First-principles data

| formula | space group | system | theory | remark | result | experimental value |
|---|---|---|---|---|---|---|
| W5Ge3 | I4/mcm | (110) surface, ending in W2Ge over 2 W | r2SCAN | - | work function 4.51 eV | - |
| (10-10) Fe2 Si1 surface | P-62m | outermost layer Fe, subsurface Si, Fe and Fe2 Si1 | r2SCAN | - | moment within spheres of topmost atoms (Fe) 2.74 μB | - |
| LaNI | C2/m | - | r2SCAN+rVV10 | - | layer electron affinity 4.43 eV; layer thickness between outermost nuclei 7.11 Å; layer strain when freed 0.0 %; layer spacing in the crystal 10.52 Å; shortest contact between layers 4.19 Å | - |
| (100) Ag2 F8 Ru1 surface | C2/m | outermost layer F, subsurface Ag | r2SCAN | - | work function 6.91 eV | - |
| hematite (Fe<sub>2</sub>O<sub>3</sub>) | - | (10-11)-oriented surface, outermost layer O, subsurface Fe, from the bulk band edges | r2SCAN+U | - | ionization potential 6.92 eV | Fe2O3 (hematite (alpha, corundum type), R-3c): ionisation energy = 6.6 eV (film, photoelectron spectroscopy) |
| Ba1 Mo1 O6 Se1 | P2<sub>1</sub>/c | N at the O position, reduced coordinates (0.06, 0.02, 0.23), position 4e | HSE06 | further charges may be stable | transition level above valence band (+3/+1) 1.13 eV; transition level below conduction band (+3/+1) 3.29 eV; transition level above valence band (+1/-1) 2.12 eV; transition level below conduction band (+1/-1) 2.31 eV | - |
| C2 Ca1 O6 Sr1 | Pmc2<sub>1</sub> | N at the O position, 4c position, (x, y, z) = (0.21, 0.49, 0.04) | HSE06 | further charges may be stable | transition level above valence band (0/-1) 2.86 eV; transition level below conduction band (0/-1) 3.93 eV | - |
| Ag4TeS5 | I4/m | (001) surface, ending in Ag4TeS5 over Ag4TeS5 | r2SCAN | - | tensile surface stress averaged over directions 0.9 N/m | - |
| H1 Mg1 N1 | P6/m | Mg vacancy | HSE06 | - | transition level above valence band (+2/+1) 1.17 eV; transition level below conduction band (+2/+1) 2.34 eV | - |
| (010) MgSeO<sub>3</sub>·2H<sub>2</sub>O surface | P2<sub>1</sub>/c | outermost layer H (out of OH), subsurface H, O (out of MgSeOH), O, O, MgSeH (out of MgSeOH), O, O (out of OH) and H | r2SCAN | - | filled surface states above valence top 0.80 eV; tensile surface stress averaged over directions 0.1 N/m | - |
| 3C-SiC | - | N at the C position neighboring B at the C position | HSE06 | shallow levels aren't counted | highest stable charge 1 e; lowest stable charge 0 e | - |
| K2CdO2 | Pbcn | N on O's site | r2SCAN with HSE06 band edges | - | emission width at 300 K (hole capture at charge -1) 0.48 eV | - |